At the HSE06 level, NaBO2 (space group I-42d) shows a calculated band gap Eg of 8.18 eV. According to HSE06, Ti₂Sn₃C₅ (space group R3m, #160) has a calculated band gap Eg of 1.44 eV. At the HSE06 level, TaSi (space group Pnma, #62) shows a ΔEf of -0.47 eV atom⁻¹. According to HSE06, Mg₄SSeTe₂ (space group P3m1, #156) has an average volume per atom of 28.9 Å^3/atom. At the r2SCAN-L level, TaWZr₂C₄ (space group Pmm2, #25) shows a near-Fermi-level density of states (DOS, window half-width ≈ 0.2 eV) of 0.691 states/eV per atom. At the r²SCAN level, ScCuO2 (space group C2/m) shows an average volume per atom of 12.8 Å^3/atom. Experiment gives ScCuO2 (P63/mmc) a volume of 12.79 Å³/atom (300 K, diffraction). According to AM05, Sr₂Ca₂Pb₂P₂BiSb (space group Cm, #8) (remark: doubtful: it includes the strain energy of another functional's geometry) has a ΔEf of -0.64 eV atom⁻¹. At the SevenNet-0 (machine-learned potential) level, K₂NbRuO₆ (space group Fm-3m, #225) shows a bulk modulus B of 170 GPa.